crystal, space group, case, functional, remark, result, measured
InAg2Gd, P4/mmm, "P4/mmm-type order, 33% pairs of dissimilar atoms", GGA-PBEsol, -, net magnetization 1.8 μB/atom, -
Ga2Fe2O5, P-3m1, -, BEEF-vdW, -, volume 12 Å^3/atom, -
Co3Sb, Pm-3m, -, GGA-PBEsol, without LO-TO splitting, highest optical phonon frequency at Γ 282 1/cm, -
Zn2NiIr2Zr3Mg, Amm2, -, r2SCAN meta-GGA, -, ΔHf -0.6 eV atom⁻¹, -
Cl, Cmce, -, r2SCAN+D3(BJ), -, theoretical density 2.264 g cm⁻³; lattice constant c 8.160 Å, "density = 2030 kg/m³ (solid, solid at low temperature), a = 6.145, b = 4.395, c = 8.154 Å (22 K, neutron powder profile refinement, on the paper's own axes)"
W8NbTa2, C2/m, -, MS-PBEl, doubtful: it includes the strain energy of another functional's geometry, ΔHf -0.1 eV atom⁻¹, -
ZrTa2Fe3, P4/mmm, "+2.4% biaxial strain in the (001) plane, other dimensions held", PBEsol+DMFT, -, theoretical band gap 0.0 eV, -
NiSc5, C2/m, under 4 GPa, r2SCAN meta-GGA, -, theoretical band gap 0.0 eV, -
Pb3Ge5Se2Te6, Cm, -, r2SCAN meta-GGA, -, effective mass of electrons 0.41 m_0, -
TiCsSe2, C2/c, -1% (100) biaxial strain, MGGAC, -, net magnetization 0.3 μB/atom, -
Ga2Al4NiY, R-3m, -, GGA-PBEsol, -, minimum optical phonon frequency ω_min at the Γ point (imaginary modes negative) 82.93 1/cm, -
Ba2Sr2Se3Te, I4/mmm, at 6 GPa, DFT-LDA, -, orientationally averaged effective hole mass (harmonic average) 0.342 m_0, -
C14H12N2O4, P-1, -, HSE06+D3(BJ), doubtful, effective mass of electrons 2.61 m_0, -
HgCuLiSiS4, I-4, -, DFT-LDA, -, elastic tensor component C13 60.17 GPa; elastic tensor component C33 82.70 GPa; elastic tensor component C44 30.01 GPa; νH 0.354; polycrystalline P-wave velocity 4.656 km s⁻¹; aggregate shear-wave velocity VS 2.210 km s⁻¹, -
Sr2AsCl, R-3m, -, DFT-LDA, -, volume 29 Å^3/atom, -
XeCl4, I4/m, under 4 GPa, RS-DDH+SOC, -, "theoretical direct gap Eg,dir 4.077 eV", -
Ir3Si, Fm-3m, -, SCAN+rVV10, -, volume 14 Å^3/atom, -
LuScSi, I4/mmm, -, HSE06 hybrid DFT, doubtful: it includes the strain energy of another functional's geometry, ΔHf -0.7 eV atom⁻¹, -
Z-phase CrTaN, -, -, optB88-vdW, doubtful: it includes the strain energy of another functional's geometry, ΔHf -1.0 eV atom⁻¹, -
Al4InBP6, Cm, -, r2SCAN+rVV10, -, strong-absorption onset (α = 10 μm⁻¹) 3.310 eV; R(589 nm) 28.00 %; RI at 589 nm 3.247; absorption index k at 589 nm 0.046; RI at 193 nm 1.615; absorption index k at 193 nm 2.937, -
MnMgTeO6, P312, -, HSE06 hybrid DFT, not the ground state, largest single-site spin moment (m_max) 2.907 μ_B, -
NiSrSb2O6, R3, -, PET-OMat-S (machine-learned potential), -, minimum optical phonon frequency ω_min at the Γ point (imaginary modes negative) 123.5 1/cm, -
TiPbH4, R-3m, -, GGA-PBEsol, -, theoretical density 6.771 g cm⁻³; average nearest-neighbor distance 1.966 Å; cell length a 3.229 Å; lattice constant c 21.11 Å; avg. NN distance at the Pb site (8 neighbors) 2.677 Å, -
Ru2Co8In5Ga, I4/mmm, -, mBEEF, -, net magnetization 0.8 μB/atom, -
HgMn2S2Te, I-4m2, -, HSE06 hybrid DFT, not the ground state, largest single-site spin moment (m_max) 4.480 μ_B, -
BaSrCuAsO, Cm, -, r2SCAN meta-GGA, -, effective mass of electrons 0.89 m_0, -
GdZn2, Fd-3m, "+2% strain along the [110] axis, no transverse cell relaxation", GGA-PBEsol, -, average nearest-neighbor distance 2.857 Å; minimum first-shell distance around Zn 2.696 Å; longest Zn–X distance (X = first-shell neighbor) 2.750 Å, -
Ga2Al2As3Sb, R3m, -, GGA-PBEsol, -, modulus of rigidity (Hill average) 35.46 GPa; Hill Young's modulus EH 89.70 GPa; elastic tensor component C11 115.0 GPa; elastic tensor component C12 40.82 GPa; elastic tensor component C13 32.98 GPa; elastic tensor component C33 128.7 GPa, -
Ag8CuIn3, P3m1, -, HISS, -, volume 19 Å^3/atom, -
BaLi2SiO4, I-42m, +1% (100) biaxial strain, GGA-PBEsol, doubtful, orientationally averaged effective hole mass (harmonic average) 1.204 m_0, -
MnCuRb2Cl6, P-3m1, -, DFT-LDA, -, net magnetization 0.4 μB/atom, -
FeWV6, Amm2, -, GGA-PBEsol, -, density of electronic states g(E) within roughly 0.2 eV on either side of the Fermi level 1.073 states/eV per atom; modulus of rigidity (Hill average) 57.01 GPa; Hill Young's modulus EH 157.8 GPa; νH 0.384; polycrystalline P-wave velocity 5.852 km s⁻¹; aggregate shear-wave velocity VS 2.541 km s⁻¹, -